Within PBE+D3, calcite-type VBO3 in R-3c is found to have a magnetic moment of 0.4 μ_B/atom. Measurements on it find a saturation moment per atom of 0.362 μB (single crystal, static magnetisation). hexagonal Mn2Ti in P6_3/mmc was studied in MS2, where its volume equals 13 Å³/atom. As measured, Mn2Ti (P63/mmc) has a volume of 13.27 Å³/atom (diffraction). ZrSi2 in Cmcm was studied in RPBE, where its bulk modulus B equals 120 GPa. Within DFT (PBEsol), Na2SrGeS4 in R3c is found to have a volume of 23 Å³/atom. When Na2SrGeS4 (R3c) is measured, the volume is 23.15 Å³/atom (296 K, diffraction). CsGeI3 in R3m (on the r2SCAN+rVV10 structure) was studied in an optimally tuned hybrid with spin-orbit coupling, where its computed minimum direct energy gap equals 1.27 eV. As measured, it has a band gap of 1.74 eV (300 K, band-edge photoluminescence peak). Within DFT (PBEsol), orthorhombic NiLuC2 in Amm2 is found to have a formation energy of -0.4 eV atom⁻¹. defect chalcopyrite In2HgSe4 (on the r2SCAN+rVV10 structure) was studied in r²SCANh, where its computed energy gap equals 1.5 eV. In the lab, In2HgSe4 (I-4) shows a band gap of 1.45 eV. Within DFT (r2SCAN), beta-Mo2N is found to have a magnetic moment of 0.0 μ_B/atom.